Computed values

formula	symmetry	case	theory	net magnetic moment [μB per atom]	lab value
Co<sub>2</sub>FeGe	P4/mmm, no. 123	(001) plane strained biaxially by +1.6%	WC	1.3	unstrained Co2FeGe (full-Heusler, Fm-3m): saturation moment per atom = 1.385 μB